DFT results

We ran r2SCAN on trigonal Co6Ge4Pt (P3m1) ((0001) biaxial strain, ε_∥ = +3%, ε_⊥ = 0) and found that its N(E) within ~0.4 eV of E_F is 0.698 states/eV per atom, its spin polarisation near the Fermi level is -43.65 % and its maximum atom-resolved spin moment is 2.002 μ_B. We ran HSE06 on LiAlS2 (R-3m) and found that its E_f is -1.19 eV per atom. We ran r2SCAN on LaOs4As12 (Im-3) (-1.6% uniaxial strain along [111]) and found that its N(E) within ~0.4 eV of E_F is 0.565 states/eV per atom, its strain energy E_s is 3.094 meV per atom and its applied uniaxial stress (σ > 0 for tension) is -3.391 GPa. When orthorhombic InSbSe3 (Cmc2_1) is calculated with SevenNet-l3i5+D3(BJ) (machine-learned potential), the volume is 26.3 Å³/atom. When trigonal CdHgMgS3 (P3m1) is calculated with r2SCAN, the electron band mass is 0.13 m0. When MgPb3SnS5 (R3m) is calculated with PBEsol, the volume is 23.6 Å³/atom. We ran PET-MAD-S 1.6 (machine-learned potential) on tetragonal BePb3S4 (P4/mmm) and found that its elastic constant C44 is 4.42 GPa and its Voigt-Reuss-Hill Poisson ratio ν_VRH is 0.312. We ran PET-OMAD-S (machine-learned potential) on Li3La3Pd2PtSi3 (Imm2) and found that its E_f is -0.64 eV per atom. We ran r2SCAN on hexagonal IrPd3 (P6_3/mmc) and found that its volume is 14.8 Å³/atom. When ZrTi5Ga2O2 (Amm2) (on the lattice of Hf5ZrGa2O2) is calculated with r2SCAN+D3(BJ)-ATM, the N(E) within ~0.2 eV of E_F is 0.644 states/eV per atom. When rutile MgF2 (P42/mnm) (-3% biaxial strain in the (001) plane) is calculated with optB88-vdW (remark: doubtful: the differences between the cells may be largely numerical noise or rounding; without LO-TO splitting), the highest phonon wavenumber at q = 0 (without LO–TO splitting) is 540 cm⁻¹. Experiment gives unstrained MgF2 (P42/mnm) a highest zone-centre phonon of 515 cm⁻¹ (polarized Raman scattering at room temperature). We ran MN15-L on tetragonal CCo2MgRh (P4/mmm) and found that its N(E) within ~0.2 eV of E_F is 0.673 states/eV per atom, its spin polarisation near the Fermi level is -38.53 % and its maximum atom-resolved spin moment is 1.498 μ_B. When tetragonal Pt4Rh5 (I4/mmm) (+0.75% [110] uniaxial strain) is calculated with r2SCAN, the N(E) within ~0.2 eV of E_F is 1.690 states/eV per atom, the strain energy E_s is 0.636 meV per atom and the applied uniaxial stress (σ > 0 for tension) is 1.915 GPa. We ran r2SCAN on Rh4Fe (R-3m) and found that its N(E) within ~0.2 eV of E_F is 1.180 states/eV per atom, its spin polarisation near the Fermi level is -13.04 % and its maximum atom-resolved spin moment is 3.049 μ_B. We ran r2SCAN on orthorhombic Ba3O7Sn2 (Cmmm) ((100) in-plane biaxial strain of -2.4%) and found that its strain energy E_s is 9.283 meV per atom and its average in-plane normal stress (+ tensile, − compressive) is -3.917 GPa. We ran r2SCAN on SrCl2 (P-3m1) and found that its calculated smallest direct gap is 5.745 eV. Measurements on SrCl2 (Fm-3m) find a band gap of 7.5 eV. When monoclinic ordered Sc2S0.5Se0.5Te2 (Cm) is calculated with GW (G0W0 from r2SCAN), the calculated band gap E_g is 1.61 eV. We ran PBEsol+SOC on rhombohedral Ag2Cr3NbS8 (R-3m) (uud spin arrangement) and found that its net magnetization is 0.21 μB/atom. When rhombohedral Ge2NiPtZr2 (R3m) is calculated with MACE-MPA-0 (machine-learned potential), the E_f is -0.85 eV per atom. We ran PBEsol on Al2Zr2TeSe (P4mm) and found that its volume is 21.3 Å³/atom. When orthorhombic As4BeGe2Hg (Ama2) is calculated with PET-OMAD-S (machine-learned potential), the S-wave velocity of the polycrystalline material is 2.363 km/s and the Debye temperature from elastic wave velocities is 278.8 K. We ran HSE06+D3 on tetragonal Bi2Na2O2SSe (P4mm) and found that its mass density is 6.745 g/cc, its average distance from each atom to its closest neighbor is 2.519 Å, its cell length a is 3.997 Å, its length of lattice vector c is 9.351 Å and its Na-site bond length averaged over the 8 nearest neighbours is 2.783 Å. When orthorhombic LaPPd2 (Cmmm) is calculated with MACE-MPA-0 (machine-learned potential) (remark: without LO-TO splitting), the highest phonon wavenumber at q = 0 (without LO–TO splitting) is 336 cm⁻¹. We ran r2SCAN+D3(BJ) on monoclinic C6Cl3F3 (C2/c) and found that its mass density is 2.151 g/cc, its average distance from each atom to its closest neighbor is 1.444 Å, its lattice parameter b is 13.02 Å, its lattice parameter β (conventional cell) is 120.4 ° and its mean first-shell distance ⟨R⟩ for the Cl site is 1.702 Å. We ran vdW-DF-cx on tetragonal AlMn5Pb2 (I4/mmm) and found that its net magnetization is 1.64 μB/atom. When Hf2Mn3Ru (R-3m) is calculated with PBEsol, the mass density is 12.18 g/cc, the average distance from each atom to its closest neighbor is 2.584 Å, the cell length a is 4.856 Å, the length of lattice vector c is 12.48 Å and the Ru-site bond length averaged over the 6 nearest neighbours is 2.508 Å. When monoclinic C6H3I3 (C2/c) is calculated with r2SCAN+D3(BJ), the direction-averaged hole mass m_h (harmonic mean) is 1.365 m0. We ran HSE06+D3 on monoclinic SbSe2 (C2/m) ((001) in-plane biaxial strain of +1%) and found that its calculated band gap E_g is 1.33 eV. We ran PBEsol on MoAu3Te4 (P-43m) (on the lattice of MoCu3Te4) and found that its N(E) within ~0.2 eV of E_F is 0.446 states/eV per atom, its spin polarisation near the Fermi level is 53.00 % and its maximum atom-resolved spin moment is 0.801 μ_B. We ran r2SCAN on cubic V (vanadium metal) (Im-3m) (+0.75% [111] uniaxial strain) and found that its calculated band gap E_g is 0.00 eV. When unstrained V (Im-3m) is measured, the band gap is 0 eV (a metal, no gap). We ran HSE06+D3(BJ) on triclinic C10H14N4O3 (P-1) and found that its calculated band gap E_g is 3.57 eV. We ran rev-vdW-DF2 on rhombohedral Sb4Te3 (R-3m) (+2.4% [0001] uniaxial strain) and found that its volume is 32.6 Å³/atom. In experiments on unstrained Sb4Te3 (R-3m), the volume is 31.50 Å³/atom (293 K, diffraction).